{"formula": "Y2AuAg3", "sg": "P4mm", "case": "(1 1 0)-oriented surface, d_slab = 5.2 Å", "xc": "DFT-HSE06", "work function φ [eV]": 3.24}
{"formula": "CdZn3Te4", "sg": "R3m", "case": "neutral missing Te atom (site 1 of 4), 32-atom cell, μi = μi(pure element)", "xc": "MACE-MPA-0 (machine-learned potential)", "defect formation energy [eV]": 2.71}
{"formula": "Hf9In2Ga25", "sg": "I4/mmm", "case": "distant dopant pair", "xc": "HSE03", "remark": "doubtful: it includes the strain energy of another functional's geometry", "energy of the pair relative to the two isolated defects [eV]": 0.013}
{"formula": "MgBeZnTe3", "sg": "P3m1", "case": "(11-20)-oriented surface, d_slab = 4.2 Å", "xc": "MACE-MPA-0 (machine-learned potential)", "E_surf [J m-2]": 0.18}
{"formula": "Fe2AlSi", "sg": "P4/mmm", "case": "(1 1 0)-oriented surface, d_slab = 3.9 Å", "xc": "DFT-HSE06", "net spin moment [μ_B/atom]": 1.34}
{"formula": "Mg2AuSn", "sg": "P4/mmm", "xc": "PET-OMat-S (machine-learned potential)", "remark": "without LO-TO splitting", "highest optical phonon frequency at Γ [cm⁻¹]": 220}
{"formula": "TaMoS3Se", "sg": "Cm", "case": "free-standing 2D crystal, N = 3 layers", "xc": "HSE06+D3(BJ)", "near-Fermi-level density of states (DOS, window half-width ≈ 0.2 eV) [states/eV per atom]": 0.329}
{"formula": "Tl2PtCl4Br2", "sg": "I4/mmm", "case": "(1 0 1)-oriented surface, d_slab = 22.8 Å", "xc": "DFT-HSE06", "mean nearest-neighbour (NN) spacing [Å]": 2.597, "height difference between the highest and lowest nuclei in the film [Å]": 20.75, "smallest interatomic separation [Å]": 2.316}
{"formula": "InSb2S4Cl", "sg": "C2/m", "xc": "r2SCAN+D3(BJ)", "density ρ [g/cm³]": 4.474, "mean nearest-neighbour (NN) spacing [Å]": 2.535, "length of lattice vector a [Å]": 19.88, "unit-cell parameter b [Å]": 3.845, "cell length c [Å]": 11.51, "conventional unit-cell parameter β [°]": 118.3, "expt.": "a = 19.877, b = 3.852, c = 11.484 Å (293 K, X-ray diffraction, on the paper's own axes)"}
{"formula": "BeCu2SiTe4", "sg": "I-42m", "case": "Mn incorporated on the Cu sublattice, sublattice concentration 1/8", "xc": "r2SCAN+rVV10", "substitutional energy [eV]": 0.17}
{"formula": "Sn5Ge6Si5", "sg": "P1", "xc": "DFT-HSE06", "computed largest eigenvalue gap in the neighborhood of the Fermi level [eV]": 0.371, "computed gap between the highest occupied and lowest unoccupied levels [eV]": 0.371}
{"formula": "ScHf2NiCu2Al3", "sg": "Amm2", "case": "neutral missing Sc atom, 36-atom cell, μi = μi(pure element)", "xc": "DFT-HSE06", "remark": "doubtful: it includes the strain energy of another functional's geometry", "defect formation energy [eV]": 3.90}